## Y<sub>4</sub>FeRuCo<sub>2</sub> [Pm], +1.5% biaxial strain in the (010) plane
r²SCAN results
net moment: 0.38 μB per atom

## SmCoGe [P4/nmm], on the lattice of SmCoSi
r²SCAN results
net moment: 2.05 μB per atom

## Ca<sub>2</sub>MnBr<sub>6</sub> [R-3]
SCAN results
net moment: 0.56 μB per atom

## CsNpCuS<sub>3</sub> [Cmcm], +3% uniaxial strain along [010]
LDA results
net moment: 0.50 μB per atom

## NpPd<sub>2</sub>Si<sub>2</sub> [I4/mmm], +3.6% biaxial strain in the (110) plane
AM05 results
remark: not the ground state
net moment: 0.75 μB per atom

## LaMnGe [P4/nmm], +2% uniaxial strain along [001]
WC results
net moment: 0.61 μB per atom

## TaPdNi2 [P4/mmm], on the lattice of TaFeNi2
WC results
net moment: 0.00 μB per atom

## ZrFeOs2B2 [Cmmm], spins parallel
LDA results
net moment: 0.21 μB per atom

## NaInMoF<sub>6</sub> [P312]
PBEsol+SOC results
net moment: 0.22 μB per atom

## B2 NiMn [Pm-3m], +2% uniaxial strain along [001]
v2-sregTM results
net moment: 2.23 μB per atom

## MnAlSn [P4/nmm], spins 90° spiral
GGA-PBEsol results
net moment: 0.00 μB per atom

## Sc<sub>2</sub>Mn<sub>4</sub>SiGeC<sub>2</sub> [Amm2], +2.25% shear strain between [100] and [001]
LDA results
net moment: 0.56 μB per atom

## Co2FeAl [Fm-3m]
r²SCAN results
net moment: 1.27 μB per atom
observed: saturation moment per atom = 1.323 μB (L2_1 Heusler, partly disordered, SQUID magnetometry)

## Au<sub>2</sub>Co<sub>2</sub>TeO<sub>6</sub> [C2/m]
LDA+U results
net moment: 0.55 μB per atom

## NiFe [Pm-3m]
LDA results
net moment: 1.68 μB per atom
observed: NiFe (alloy, Fm-3m): saturation moment per atom = 1.64 μB (magnetic induction)

## CrPt<sub>6</sub>Tl [P4/mmm]
WC results
net moment: 0.29 μB per atom

## GdI<sub>3</sub>O<sub>9</sub> [P2<sub>1</sub>/c]
GGA-PBEsol results
net moment: 0.54 μB per atom

## Fe<sub>2</sub>C [I4/mcm], at 12 GPa
BLYP results
net moment: 1.09 μB per atom
observed: Fe2C (ε) at ambient pressure: saturation moment per atom = 1.15 μB

## Fe<sub>3</sub>Co<sub>5</sub>Pd<sub>2</sub> [P3m1]
mTASK results
net moment: 1.93 μB per atom

## EuPt [P63/mmc]
PBEsol+U+SOC results
net moment: 3.52 μB per atom

## UAs [P63/mmc]
WC results
net moment: 1.38 μB per atom

## Y<sub>2</sub>CoRu<sub>2</sub> [Immm]
HSE12 results
net moment: 0.38 μB per atom

## TiIn2AlO6 [R3], +2% biaxial strain in the (0001) plane, other dimensions held
LDA results
net moment: 0.08 μB per atom

## VSn<sub>2</sub>PtSe<sub>8</sub> [P3m1], +1.6% uniaxial strain along [0001]
HSE results
net moment: 0.09 μB per atom